- Th2BiN2 (space group No. 139): r2SCAN meta-GGA shear modulus 38 GPa, Young's modulus 96 GPa
- InIr2Sc (space group No. 225): r2SCAN meta-GGA calculated band gap 0.0 eV
- Ru7Ba2O18 (space group No. 2): r²SCAN+U bulk modulus 134 GPa
- chalcopyrite SnCdAs2, (110) surface plane: RPBE (remark: relaxed again to a volume 12% larger than its try's) adsorption energy of H by RPBE 0.05 eV
- MnRe3Hf2 (space group No. 194): r2SCAN meta-GGA magnetic moment 0.0 μB per atom
- Bi3CuZr5 (space group No. 193), (10-10) surface plane: BEEF-vdW, on RPBE's structures adsorption energy of H by BEEF-vdW -0.95 eV
- Ag2VO6P (space group No. 12), neutral vacant Ag site, Ag-rich limit: r2SCAN meta-GGA formation energy 1.1 eV
- AlHf3C2 MAX phase (space group No. 194): r2SCAN meta-GGA formation energy -0.9 eV per atom
- SnHgCu2Se2S2 (space group No. 5): r²SCAN with spin-orbit coupling band gap by r2SCAN with spin-orbit coupling 0.00 eV
- ordered Mg0.25Hg0.25Cd0.5S (space group No. 121): the study of doping limits (r²SCAN+rVV10, against HSE06's band edges) n-type doping limit below the conduction-band bottom -0.16 eV, p-type doping limit above the valence-band top 0.31 eV
- MnZr3P8O28 (space group No. 1): r2SCAN meta-GGA (remark: the magnetic order is undecided) magnetic moment 0.1 μB per atom
- ZrNbSb (space group Pnma), (112) surface: r2SCAN meta-GGA surface energy 1.6 J/m²
- Ba2SbH (space group No. 166): HSE06 hybrid DFT calculated least direct gap 2.20 eV
- Mg2SeS (space group P-4m2), interstitial P: r²SCAN, against HSE06's band edges defect's donor level, below the conduction-band bottom 2.11 eV, defect's acceptor level, above the valence-band top 2.50 eV, defect's deepest level, from the nearer band edge 1.72 eV
- WZ InP: HSE06 hybrid DFT calculated band gap 1.5 eV; vs measured: InP (P63mc): band gap = 1.42 eV (nanostructure, 300 K, photoluminescence)
- Heusler InNi2Mg: r2SCAN meta-GGA volume 14 Å³ per atom
- FeCaBaN2 (space group No. 12), (11-1) surface plane: r2SCAN meta-GGA surface energy 0.7 J/m²
- pyrochlore Mn2Y2O7: r2SCAN meta-GGA shear modulus 121 GPa, Young's modulus 306 GPa
- YZrCo6 (space group R3m), (0001) surface, another cut: r2SCAN meta-GGA surface energy 1.5 J/m²
- Ni(NO3)2·2H2O (space group P21/c): harmonic phonons (r²SCAN+U+rVV10, with PBEsol+U's Born charges) lowest optical phonon at Γ (negative if imaginary) by r2SCAN+U 89 cm⁻¹, highest phonon at Γ without the LO shift by r2SCAN+U 3671 cm⁻¹, lowest phonon among the waves that double the cell (negative if imaginary) by r2SCAN+U 58 cm⁻¹, most imaginary phonon (negative, or 0 if there is none) by r2SCAN+U 0 cm⁻¹, top of the phonon spectrum by r2SCAN+U 3692 cm⁻¹, mean phonon frequency by r2SCAN+U 849 cm⁻¹
- Bi2Sr3O (space group No. 63): r2SCAN meta-GGA shear modulus 22 GPa, Young's modulus 56 GPa
- Mg3HgSe4 (space group P-43m), neutral Hg vacancy, Hg-rich: r²SCAN+rVV10 formation energy 3.3 eV
- Cu2HgSnSe4 (space group I-4): r²SCAN+rVV10 formation energy -0.3 eV per atom
- β-PbO (space group Pbcm): optB86b-vdW density 9.49 g/cm³, energy above competing phases -190 meV/atom; vs measured: density = 9.56 g/cm³ (massicot, specific gravity of mineral)